[GGA-PBEsol] NiAs-type magnesium selenide: atomic volume = 20 Å³ per atom
[SevenNet-0+D3(BJ) (machine-learned potential)] zinc telluride (P6_422, hexagonal), -2.4% (11-20) biaxial strain: atomic volume = 25 Å³ per atom; vs lab value: unstrained ZnTe (F-43m): volume = 28.22 Å³/atom (diffraction)
[OFR2] Ta3Mo (Immm): atomic volume = 17 Å³ per atom
[HSE] Ca3AsBrCl2 (P4/mmm): atomic volume = 28 Å³ per atom
[MACE-MPA-0 (machine-learned potential)] Ti4ZnInN2 (P-6m2): atomic volume = 14 Å³ per atom
[r2SCAN+D3(BJ)] Al2GaV3Zn6 (C2/m, monoclinic), at p = 8 GPa: atomic volume = 13 Å³ per atom
[DFT-LDA] AsBeNa (P-6m2, hexagonal): atomic volume = 18 Å³ per atom; vs lab value: AsBeNa (P63/mmc): volume = 18.85 Å³/atom (diffraction)
[r²SCAN] Ba3In2As3P (C2), at 3 GPa: atomic volume = 30 Å³ per atom
[PET-OMat-S (machine-learned potential)] chalcopyrite In0.5Ga0.5P: atomic volume = 23 Å³ per atom
[PBEsol+D3(BJ)] CdCsF6Li (P312, trigonal): atomic volume = 17 Å³ per atom
[r2SCAN+rVV10] Mg2Zn3S4Se (Imm2): atomic volume = 21 Å³ per atom
[r²SCAN] ordered Ba0.2Sr0.8O (C2/m, monoclinic): atomic volume = 18 Å³ per atom